{"compound": "21R-carborundum", "system": "+3% strain applied along the [1-100] axis", "method": "MEAM (force field)", "mean atomic volume [Å^3/atom]": 10.5, "observed": "unstrained SiC (P3m1): volume = 10.34 Å³/atom (diffraction)"}
{"compound": "tetragonal ordered Sn0.5Ge0.5Te", "space_group": "P4/mmm, No. 123", "system": "(001) biaxial strain, ε = +1%", "method": "AM05", "mean atomic volume [Å^3/atom]": 29.2}
{"compound": "NaAg2", "space_group": "Fd-3m", "method": "DFT (PBEsol)", "mean atomic volume [Å^3/atom]": 20.1, "observed": "volume = 20.72 Å³/atom (diffraction)"}
{"compound": "chalcopyrite CuGaTe2", "space_group": "I-42d", "method": "vdW-DF-C09", "mean atomic volume [Å^3/atom]": 27.8}